{"compound": "LaSiGeTaO8", "space_group": "I-4m2", "system": "biaxially strained by +1.5% in the (100) plane", "method": "PBEsol", "mean atomic volume [Å3/atom]": 13}
{"compound": "Co8Si3Ge", "space_group": "Pm", "system": "ferromagnetic (010) planes stacked antiferromagnetically", "method": "PBEsol", "remark": "doubtful", "net magnetic moment μ [μB per atom]": 0.0}
{"compound": "inverse spinel Cd2SnO4", "space_group": "Imma", "method": "PBE", "unit-cell edge length a [Å]": 6.497, "b-axis length [Å]": 6.540, "c [Å]": 9.538, "volumetric mass density [g/cm3]": 6.679, "average nearest-neighbor distance ⟨dNN⟩ [Å]": 2.137, "closest interatomic contact involving tin [Å]": 2.057}
{"compound": "ZnZrO3", "space_group": "R3c", "method": "PW91", "remark": "doubtful: it includes the strain energy of another functional's geometry", "formation energy per atom [eV/atom]": -2.6}
{"compound": "AuSi2N3", "space_group": "Cmc21", "method": "rSCAN", "calculated minimum vertical band gap [eV]": 1.994}
{"compound": "Cd3In2", "space_group": "P-3m1", "system": "on the lattice of Au3In2", "method": "PBE", "average nearest-neighbor distance ⟨dNN⟩ [Å]": 2.819, "average distance from the Cd site to its first coordination shell [Å]": 2.998}
{"compound": "RuNi2AgAl4", "space_group": "R-3m", "system": "+2.4% biaxial strain in the (0001) plane", "method": "PET-OMat-S (machine-learned potential)", "energy relative to the unstrained structure [meV per atom]": 13.47, "mean in-plane stress (negative in compression) [GPa]": 6.478}
{"compound": "ZrWCu6", "space_group": "Pmm2", "method": "EAM (force field)", "shear modulus (VRH average) [GPa]": 36.29, "VRH-averaged elastic modulus E [GPa]": 97.24}
{"compound": "HfTiN2", "space_group": "P4/mmm", "method": "SevenNet-0 (machine-learned potential)", "formation energy per atom [eV/atom]": -1.8}
{"compound": "Pt2Pd2GeSi3", "space_group": "Pm", "system": "biaxially strained by -1% in the (001) plane", "method": "PBEsol", "calculated band gap Eg [eV]": 0.0}
{"compound": "YReRu2Si2", "space_group": "Cmmm", "method": "optB88-vdW", "electronic DOS in a window of about ±0.2 eV centered on the Fermi energy [states/eV per atom]": 0.826}
{"compound": "GeVCSn", "space_group": "R3m", "system": "under 4 GPa", "method": "LDA", "electronic DOS in a window of about ±0.2 eV centered on the Fermi energy [states/eV per atom]": 0.577, "average electron speed at the Fermi level [10⁵ m/s]": 5.250}
{"compound": "Mn5Fe5B4Si2", "space_group": "Cm", "system": "biaxially strained by -3% in the (001) plane", "method": "PBEsol", "mean atomic volume [Å3/atom]": 9}
{"compound": "TiN", "space_group": "P63/mmc", "system": "using the MoN cell parameters", "method": "PBEsol", "average nearest-neighbor distance ⟨dNN⟩ [Å]": 2.153, "average Ti-site bond length (6 nearest neighbors) [Å]": 2.162}
{"compound": "tetragonal SnO", "system": "biaxially strained by +3% in the (001) plane", "method": "PBE+D3(BJ)", "remark": "doubtful", "c [Å]": 4.640, "ε⊥ (normal to the (001) plane) [%]": -2.274, "expt.": "unstrained SnO (tetragonal, PbO type, P4/nmm): a = 3.799, c = 4.841 Å (X-ray powder diffraction)"}
{"compound": "FeCoPtNi", "space_group": "Pmmm", "system": "biaxially strained by +1.6% in the (001) plane", "method": "PBE", "longest Pt bond length in the first coordination shell [Å]": 2.621, "ε⊥ (normal to the (001) plane) [%]": -1.561}
{"compound": "Al4As2NSb", "space_group": "Pm", "method": "LAK", "remark": "doubtful: it includes the strain energy of another functional's geometry", "formation energy per atom [eV/atom]": -0.4}
{"compound": "Ti6CN5", "space_group": "P2/m", "method": "r2SCAN", "electronic DOS in a window of about ±0.4 eV centered on the Fermi energy [states/eV per atom]": 0.373}
{"compound": "Sr2ZrMnO6", "space_group": "P4/mmm", "method": "SevenNet-l3i5 (machine-learned potential)", "remark": "not the ground state", "mean atomic volume [Å3/atom]": 13}
{"compound": "MgCd2S3", "space_group": "Imm2", "method": "PBEsol+D3(BJ)", "average electron effective mass [mₑ]": 0.17}
{"compound": "SnS2", "space_group": "Ibam", "method": "LDA", "calculated band gap Eg [eV]": 1.8, "expt.": "SnS2 (2H polytype, hexagonal layered, P-3m1): band gap 2.48 eV (single crystal, 0 K, FTIR optical absorption)"}
{"compound": "Cu2O", "space_group": "Pn-3m", "system": "+3% strain along [111], no Poisson relaxation", "method": "PBE+D3", "remark": "without LO-TO splitting", "maximum zone-center phonon frequency (no LO-TO splitting) [cm⁻¹]": 599, "expt.": "unstrained Cu2O (cuprite, Pn-3m): highest zone-centre phonon 605 cm⁻¹ (single crystal, infrared reflectance with Kramers-Kronig transformation)"}
{"compound": "Hf2ZrTiO8", "space_group": "Amm2", "method": "mBJ", "remark": "doubtful", "average electron effective mass [mₑ]": 3.69}
{"compound": "BaSrTi2O6", "space_group": "Amm2", "method": "r2SCAN", "remark": "doubtful", "hole eff. mass (directional harmonic avg.) [mₑ]": 1.169}
{"compound": "Mg3Zn3In4N8", "space_group": "C2", "method": "PET-OMat-S (machine-learned potential)", "bulk elastic modulus [GPa]": 64}
{"compound": "Ca2F3Cl", "space_group": "R3m", "system": "at 4 GPa", "method": "PBEsol", "remark": "doubtful", "hole eff. mass (directional harmonic avg.) [mₑ]": 1.880}
{"compound": "WMo", "space_group": "R-3m", "method": "PBE", "unit-cell edge length a [Å]": 3.000, "c [Å]": 12.64, "volumetric mass density [g/cm3]": 14.15, "average nearest-neighbor distance ⟨dNN⟩ [Å]": 2.727}
{"compound": "Ni2WMoO8", "space_group": "C2/m", "method": "r2SCAN", "net magnetic moment μ [μB per atom]": 0.3}
{"compound": "CdHgS2", "space_group": "P3m1", "method": "PBE", "mean atomic volume [Å3/atom]": 27}
{"compound": "Sn3Ge3Se3TeS2", "space_group": "Amm2", "system": "at 1 GPa", "method": "PBEsol", "unit-cell edge length a [Å]": 5.753, "b-axis length [Å]": 5.734, "c [Å]": 17.15, "volumetric mass density [g/cm3]": 5.885, "average nearest-neighbor distance ⟨dNN⟩ [Å]": 2.725, "shortest Sn nearest-neighbour distance [Å]": 2.655}
{"compound": "CsSbP2O8", "space_group": "P-3", "system": "uniaxial strain ε = -0.8% along [0001]", "method": "MACE-MPA-0 (machine-learned potential)", "mean atomic volume [Å3/atom]": 16, "expt.": "unstrained CsSbP2O8 (P-3): volume 15.50 Å³/atom (293 K, diffraction)"}
{"compound": "MnZnO2", "space_group": "Pmc21", "system": "biaxially strained by -3% in the (001) plane", "method": "PBE+U", "remark": "doubtful", "electronic DOS in a window of about ±0.2 eV centered on the Fermi energy [states/eV per atom]": 0.008}